Calculated properties

HSE06 run on BaAl2Te4 (space group I422) finished: computed band gap = 2.24 eV
HSE06 run on BiCdO2Cl (space group No. 107) finished: computed band gap = 2.47 eV
PBE run on LiMn2F5 (lithium manganese fluoride) (space group No. 2) finished: computed band gap = 2.35 eV
HSE06+D3 run on copper(I) iodide (space group No. 156) finished: computed band gap = 2.97 eV [measured: CuI (F-43m): band gap 3.12 eV]
DD-r2SCANH with spin-orbit coupling run on HgBr2 (space group Pnma) finished: computed band gap = 4.07 eV [measured: HgBr2 (Cmc21): band gap 3.5 eV (end member of Hg(BrxI1-x)2)]
HSE06 run on CaPbP2Se6 (space group No. 4) finished: computed band gap = 2.76 eV
DD-r2SCANH with spin-orbit coupling run on hexagonal LaCl3 (space group P63/m) finished: computed band gap = 7.05 eV [measured: optical gap 6.53 eV (10 K, luminescence excitation spectrum)]
r2SCAN run on Ba4CoO5 (space group Cmcm) finished: computed band gap = 0.41 eV
r2SCAN+rVV10 run on lithium triborate (space group No. 4) finished: computed band gap = 6.11 eV [measured: LiB3O5 (Pna21): optical gap 8.0 eV (single crystal, absorption edge at 155 nm)]
HSE06 run on lithium beryllium phosphate (space group No. 82) finished: computed band gap = 8.61 eV
PBEsol run on Cs3Pd6Se8 (cesium palladium selenide) (space group No. 38) finished: computed band gap = 0.00 eV
DD-r2SCANH run on alpha-calcium borohydride (space group No. 70) finished: computed band gap = 8.44 eV